1. MnNaF$_4$ (P2$_1$/c), (001)-plane biaxial strain: +3%: PBE volume 14.1 A^3/atom [experiment: unstrained MnNaF4 (P21/c): volume = 12.81 Å³/atom (diffraction)]
2. HfGeO$_4$ (hafnium germanate) (P$\bar{4}$2$_1$m): PBEsol D$_{calc}$ 7.929 g/cm3, mean NN distance 1.938 Å, lattice parameter a 4.630 Å
3. Sn4GeSi7 (Cm), -1% uniaxial strain along [010]: PET-OMat-S (machine-learned potential) volume 25.3 A^3/atom
4. Cs$_4$SeS$_4$ (P$\bar{4}$3m), (111)-plane biaxial strain: +3%: PBEsol+D3(BJ) energy relative to the unstrained structure 4.745 meV/atom, mean in-plane stress σ$_∥$ (positive = tensile) 0.677 GPa